DFT results

formula & symmetry & case & theory & remark & result & expt. \\
\hline
rhombohedral ordered Sc$_{0.875}$In$_{0.125}$N & R-3m, No. 166 & under +3.38% shear between [0001] and [1-100] & PBE & - & computed bandgap 0.19 eV & - \\
trigonal AlGaNP & P3m1, No. 156 & -2.4% [11-20] uniaxial strain & PBE & - & V/N 15.9 Å^3/atom & - \\
Mg2PBr & P3m1 & -1.2% biaxial strain in the (0001) plane & SevenNet-l3i5 (machine-learned potential) & - & E$_{strained}$ − E$_{unstrained}$ 2.498 meV per atom; mean in-plane stress (negative in compression) -1.458 GPa & - \\
cubic double perovskite TaBiBa$_2$O$_6$ & - & -1.5% [001] uniaxial strain & PBE & - & electron band mass 0.69 m_e & - \\
ordered W$_{0.5}$Mo$_{0.5}$Se$_2$ & - & atomically thin sheet & r2SCAN & - & electron affinity 5.16 eV & - \\
cubic tetrairon nitride & Pm-3m, No. 221 & +0.5% [001] uniaxial strain & PBEsol & doubtful & net spin moment 1.59 μB/atom & unstrained Fe4N (cubic, Pm-3m): saturation moment per atom 1.78 μB (low temperature) \\
α-PbO2-type tin dioxide & Pbcn, No. 60 & - & PBE & - & cell length a 4.794 angstrom; b-axis length 5.830 angstrom; cell length c 5.312 angstrom; density 6.742 g/cm3; average nearest-neighbour interatomic distance 2.066 angstrom & a = 4.714, b = 5.727, c = 5.214 Å (powder, X-ray diffraction, on the paper's own axes); SnO2 (phase not stated): density 6950 kg/m³ (tetragonal) \\
CuAl2-type RhZr$_2$ & - & - & optB88-vdW & - & formation energy per atom -0.58 eV/atom & - \\
tetragonal Sn$_2$PbBaSe$_6$ & P4/mmm, No. 123 & - & LAK & - & density of states within about 0.2 eV of the Fermi energy 0.339 states/eV per atom & - \\
ReMoWS$_6$ & - & atomically thin sheet, uniaxial ΔL/L$_0$ = -2.4% along the in-plane direction orthogonal to a shortest lattice vector & r2SCAN & - & in-plane transverse strain 2.803 % & - \\
InGa2Al2As5 & I-4m2 & +1% biaxial strain in the (001) plane & revPBE & - & V/N 26.0 Å^3/atom & - \\
SnTiHf$_2$S$_8$ & - & atomically thin sheet, in-plane ε$_{xx}$ = ε$_{yy}$ = +0.8% & HSE06 & - & computed bandgap 1.42 eV & - \\
orthorhombic Al$_5$Ta$_3$ & Pmmm, No. 47 & - & optB86b-vdW & doubtful: it includes the strain energy of another functional's geometry & formation energy per atom -0.22 eV/atom & - \\
YSc2In2N5 & Imm2 & +2% biaxial strain in the (001) plane & HSE06 & - & computed bandgap 2.10 eV & - \\
CsICl2 & R-3m & - & PBE & without LO-TO splitting & highest optical phonon frequency at Γ 251 cm-1 & - \\
rhombohedral chromium borate & R-3c, No. 167 & - & HSE03 & - & computed bandgap 4.00 eV & - \\
hexagonal AlHf$_2$Be$_2$Sb & P-6m2, No. 187 & - & rVV10 & doubtful: it includes the strain energy of another functional's geometry & formation energy per atom -0.09 eV/atom & - \\
monoclinic Sn$_2$AuCu$_3$Ag$_2$ & Pm, No. 6 & +1% biaxial strain in (001), no Poisson relaxation & revPBE & - & density of states within about 0.2 eV of the Fermi energy 0.272 states/eV per atom & - \\
tetragonal Al$_2$NiCo & P4/mmm, No. 123 & under 3 GPa & rSCAN & - & density of states within about 0.2 eV of the Fermi energy 0.485 states/eV per atom; average Fermi velocity 4.203 10⁵ m/s & - \\
orthorhombic Mo$_3$VSe$_8$ & Imm2, No. 44 & - & GFN1-xTB (tight binding) & doubtful: it relaxed to a cell whose proportions differ from the given one's by over 8% & V/N 19.0 Å^3/atom & - \\
wurtzite indium phosphide & P6$_3$mc, No. 186 & - & GW (G0W0 from PBE) & - & computed E$_g$^dir 0.959 eV & InP (P63mc): band gap 1.42 eV (nanostructure, 300 K, photoluminescence) \\
BiSbGa$_2$Te$_6$ & - & atomically thin sheet, in-plane ε$_{xx}$ = ε$_{yy}$ = +6% & PBE & doubtful & valence band maximum below the vacuum level 5.27 eV & - \\
tetragonal GaBP$_2$ & P-4m2, No. 115 & - & r2SCAN & - & B$_0$ 121 GPa & - \\
rhombohedral ordered Sc$_{0.5}$Ga$_{0.5}$N & R-3m, No. 166 & uniaxial [11-20] strain of +3%, laterally clamped & PBEsol & - & average nearest-neighbour interatomic distance 2.159 angstrom; shortest Ga–neighbor distance in the first coordination shell 2.141 angstrom; longest center-to-vertex distance in the Ga coordination polyhedron 2.192 angstrom & - \\
monoclinic Ni$_2$CoFe & Cm, No. 8 & ε$_{biax}$ = +2% in the (001) plane & LDA & - & cell length a 8.208 angstrom; b-axis length 2.463 angstrom; cell length c 4.200 angstrom; density 9.251 g/cm3; average nearest-neighbour interatomic distance 2.424 angstrom; shortest Fe–neighbor distance in the first coordination shell 2.433 angstrom & - \\
orthorhombic ordered TiGe$_{0.5}$Si$_{1.5}$ & Aem2, No. 39 & - & PBEsol & - & V/N 14.4 Å^3/atom & - \\
rhombohedral ordered In$_{0.5}$Al$_{0.5}$P$_{0.5}$Sb$_{0.5}$ & R3m, No. 160 & ε$_{biax}$ = +1% in the (0001) plane & PBE & - & V/N 28.6 Å^3/atom & - \\
orthorhombic ordered Hf$_{0.25}$Zr$_{0.75}$O$_2$ & Pmmm, No. 47 & - & HSE06@PBE & - & computed bandgap 5.43 eV & - \\
ZnGeNAs & P3m1 & - & PBE+D3 & - & density of states within about 0.2 eV of the Fermi energy 0.517 states/eV per atom & - \\
orthorhombic MoNb$_3$O$_8$ & Cmmm, No. 65 & - & PET-OMat-S (machine-learned potential) & - & V/N 12.4 Å^3/atom & - \\
trigonal SnHf$_2$O$_6$ & P-3m1, No. 164 & - & SevenNet-l3i5 (machine-learned potential) & - & V/N 11.1 Å^3/atom & - \\
trigonal HgCd$_2$S$_2$Se & P3m1, No. 156 & - & PET-OMAD-S (machine-learned potential) & - & lowest zone-center optical phonon frequency (negative if imaginary) 23.71 cm-1 & - \\